Computed values

AlGaAsSb [Pm, No. 6], 1/1 superlattice; PET-OMAD-S (machine-learned potential); GH: 30.96 GPa; Young's modulus (Voigt–Reuss–Hill average): 78.12 GPa
Mo2S2TeSe [R3m, No. 160], 1/1 superlattice; PET-OMat-S+D3(BJ) (machine-learned potential); GH: 36.29 GPa; Young's modulus (Voigt–Reuss–Hill average): 90.03 GPa; elastic stiffness c11: 180.4 GPa; elastic stiffness c12: 56.03 GPa; elastic stiffness c13: 20.83 GPa; elastic stiffness c33: 57.31 GPa
NbW2CrAsP [P4mm, No. 99], 1/1 superlattice; PET-OMat-S (machine-learned potential); GH: 111.8 GPa; Young's modulus (Voigt–Reuss–Hill average): 279.7 GPa; elastic stiffness c11: 343.3 GPa; elastic stiffness c12: 146.5 GPa; elastic stiffness c13: 96.05 GPa; elastic stiffness c33: 327.0 GPa
La2Pt4AlGeSi2 [P21/m], 2 + 2 superlattice; MACE-MPA-0 (machine-learned potential); GH: 32.77 GPa; Young's modulus (Voigt–Reuss–Hill average): 89.65 GPa
CuAu-ordered Ga2SbAs [P-4m2], 1 + 1 superlattice; r2SCAN; GH: 39.68 GPa; Young's modulus (Voigt–Reuss–Hill average): 97.99 GPa; Poisson's ratio (Voigt–Reuss–Hill average): 0.235; empirical-model Hv: 5.992 GPa; longitudinal wave velocity of the polycrystalline aggregate: 4.597 km s⁻¹; transverse acoustic velocity vT in polycrystalline form: 2.707 km s⁻¹
rutile SnO2 [P42/mnm, No. 136]; RPBE; GH: 80.94 GPa; Young's modulus (Voigt–Reuss–Hill average): 207.1 GPa; elastic stiffness c11: 192.6 GPa; elastic stiffness c12: 122.2 GPa; elastic stiffness c13: 116.5 GPa; elastic stiffness c33: 355.2 GPa; vs expt.: shear modulus = 101.67 GPa (rutile, 298 K, Hill average from single-crystal constants, ultrasonic pulse), Young's modulus = 236 GPa (298 K), C11 = 261.7 GPa (cassiterite (rutile structure), 298 K), C12 = 177.2 GPa (single crystal), C13 = 155.5 GPa (cassiterite (rutile structure), 298 K), C33 = 449.6 GPa (single crystal)
LiScSeS [P-6m2], 1 + 1 superlattice; PET-MAD-S 1.6 (machine-learned potential); GH: 17.18 GPa; Young's modulus (Voigt–Reuss–Hill average): 46.85 GPa; elastic stiffness c11: 73.23 GPa; elastic stiffness c12: 63.41 GPa; elastic stiffness c13: 21.57 GPa; elastic stiffness c33: 160.7 GPa
Sc2AlGaO6 [R3]; MACE-MPA-0 (machine-learned potential); GH: 87.39 GPa; Young's modulus (Voigt–Reuss–Hill average): 224.7 GPa; elastic stiffness c11: 336.1 GPa; elastic stiffness c12: 156.0 GPa; elastic stiffness c13: 97.03 GPa; elastic stiffness c33: 240.9 GPa
HfTiC2 [C2/m]; PET-OMat-S (machine-learned potential); GH: 157.4 GPa; Young's modulus (Voigt–Reuss–Hill average): 385.7 GPa; maximum zone-centre vibrational frequency of the computational cell: 710.1 1/cm; Poisson's ratio (Voigt–Reuss–Hill average): 0.225; longitudinal wave velocity of the polycrystalline aggregate: 6.984 km s⁻¹; transverse acoustic velocity vT in polycrystalline form: 4.160 km s⁻¹
WMoP2Sb2 [Cm, No. 8]; MACE-MPA-0 (machine-learned potential); GH: 55.78 GPa; Young's modulus (Voigt–Reuss–Hill average): 145.3 GPa; maximum zone-centre vibrational frequency of the computational cell: 315.4 1/cm; Poisson's ratio (Voigt–Reuss–Hill average): 0.303; longitudinal wave velocity of the polycrystalline aggregate: 4.713 km s⁻¹; transverse acoustic velocity vT in polycrystalline form: 2.506 km s⁻¹
CsRbCa2Y2Te6 [C2/m, No. 12], 2/2 superlattice; MACE-MPA-0 (machine-learned potential); GH: 7.95 GPa; Young's modulus (Voigt–Reuss–Hill average): 20.44 GPa; Poisson's ratio (Voigt–Reuss–Hill average): 0.285; longitudinal wave velocity of the polycrystalline aggregate: 2.503 km s⁻¹; transverse acoustic velocity vT in polycrystalline form: 1.373 km s⁻¹; elastic Debye temperature θD: 132.4 K
Rb2SnCdI6 [P4/m, No. 83]; PET-OMat-S (machine-learned potential); GH: 6.38 GPa; Young's modulus (Voigt–Reuss–Hill average): 17.01 GPa; elastic stiffness c11: 22.87 GPa; elastic stiffness c12: 15.04 GPa; elastic stiffness c13: 11.08 GPa; elastic stiffness c33: 34.21 GPa